## Na2HfCl6 [C2/m]
r²SCAN+rVV10 results
heat of formation: -2.0 eV atom⁻¹
lab value: Na2HfCl6 (phase not stated): formation enthalpy -1857 kJ/mol (298 K)

## Mg4TeSe2S [P-4m2, No. 115]
r²SCAN+rVV10 results
mean atomic volume: 27 Å³/atom

## C14 Laves phase KNa2
r2SCAN results
net magnetic moment μ: 0.0 μB per atom

## Hg2Zr5N4 [R-3m, No. 166]
r2SCAN results
electronic DOS g(E_F): 0.29 per eV per atom

## tantalum oxynitride (TaON) [Pnma, No. 62], (010) surface plane
r2SCAN results
VBM depth below vacuum: 6.6 eV

## CaRhSi [P4/nmm]
r2SCAN results
heat of formation: -0.9 eV atom⁻¹

## SnS, doped with 10^19.5 cm⁻³ Na, grown at 650 °C with anion share 1
VASP (PBEsol with hybrid band edges) results
remark: in holes, at the solubility limit
base-10 logarithm of the doping limit per cm³: 20.48

## HfO2: monoclinic HfO2 with 3 O added, in charge state −2, structure 2a8e43
r2SCAN results
net change in energy since the start: -0.68 eV

## Pb7PtI16 [P-1], no spin
rev-vdW-DF2 results
crystallographic density D_x: 6.11 g/cm3

## CeCoSi [P4/nmm]
PBE results
crystallographic density D_x: 6.88 g/cm3
E_compound − E_competing phases: 7 meV per atom
cohesion energy: 5.31 eV atom⁻¹
electronic DOS g(E_F): 1.44 per eV per atom

## CrRh2Te4 [C2/m], (001) surface
RPBE results
RPBE adsorption energy of O: -0.57 eV
adsorption energy of CO calculated with the RPBE functional: -1.13 eV
RPBE ΔΔE_ads (O − CO): 0.56 eV

## cadmium iodate (Cd(IO3)2) [Cmc2_1, No. 36]
r²SCAN+rVV10 results
crystallographic density D_x: 5.80 g/cm3
E_compound − E_competing phases: 43 meV per atom
cohesion energy: 2.98 eV atom⁻¹
lab value: Cd(IO3)2 (phase not stated): density 6.48 g/cm³ (298 K)

## Nd2P2SeS [P-1]
r2SCAN results
heat of formation: -1.7 eV atom⁻¹

## cubic perovskite barium zirconate
r²SCAN+rVV10 results
crystallographic density D_x: 6.23 g/cm3
E_compound − E_competing phases: -54 meV per atom
cohesion energy: 7.02 eV atom⁻¹
lab value: density 6.26 g/cm³ (cubic, theoretical (X-ray) density)

## MnBrCl [C2/m]
r²SCAN+rVV10 results
mean atomic volume: 25 Å³/atom

## Ni2ZrAl [P63/mmc], (10-13) surface, no spin
r2SCAN results
specific surface energy: 2.1 J/m^2

## FeCoAs2 [P2_1/m, No. 11]
r2SCAN results
net magnetic moment μ: 0.0 μB per atom

## NaNbMoO6 [Ima2, No. 46]
r²SCAN+U results
crystallographic density D_x: 3.64 g/cm3
E_compound − E_competing phases: 53 meV per atom

## KNaO [Pnma]
r2SCAN results
mean atomic volume: 16 Å³/atom

## CdSe2O5 [C2/c, No. 15]
r2SCAN results
mean atomic volume: 15 Å³/atom
lab value: volume 14.89 Å³/atom (298 K, diffraction)

## (001)-oriented NaAlSi surface [P4/nmm, No. 129]
r2SCAN results
vacuum work function: 2.1 eV

## KTbS2 [R-3m]
r2SCAN results
crystallographic density D_x: 4.17 g/cm3
E_compound − E_competing phases: -207 meV per atom

## MgCd2I6 [P-31m, No. 162]
a fit to the RPA's screening (on r²SCAN's bands) results
inverse screening length: 1.18 Å⁻¹

## beta-zirconium nitride chloride
r²SCAN+D4 results
crystallographic density D_x: 4.44 g/cm3
E_compound − E_competing phases: -189 meV per atom

## WSe2:Nb (N_Nb = 10^20.6 cm⁻³, T_growth = 1100 °C, anion share = 0.75)
VASP (PBEsol) results
log10 of the p-type carrier density in 1/cm³: 20.60
acceptor level measured from the valence-band edge: 0.0789 eV
log₁₀ of the solute saturation concentration in cm⁻³: 21.22
supersaturation in energy terms: -0.436 eV

## PbSi2O6 [C2/c, No. 15]
r²SCAN+rVV10 results
net magnetic moment μ: 0.0 μB per atom

## (111)-oriented Li2PtGa surface [F-43m, No. 216]
PBE results
specific surface energy: 0.8 J/m^2

## Ba2Sr2Pd11Cd2 [R-3m, No. 166]
r2SCAN results
net magnetic moment μ: 0.0 μB per atom

## zinc-doped GaAs with a dopant concentration of 10^20.7 cm⁻³, annealed at 475 °C after growth at 1000 °C, an anion share of 0.7 and a hydrogen partial pressure of 10^−1 bar
Our DFT code (r²SCAN) results
log10 of the p-type carrier density in 1/cm³: 20.70
log₁₀ of the solute saturation concentration in cm⁻³: 20.83

## (021)-oriented ThSn2 surface [Cmcm, No. 63]
PBE results
specific surface energy: 0.8 J/m^2

## Sc2MgZrAs4 [I4/mmm]
BEEF-vdW results
mean atomic volume: 21 Å³/atom

## NiPtGe [P-62m], (20-21) surface, no spin
r2SCAN results
specific surface energy: 1.4 J/m^2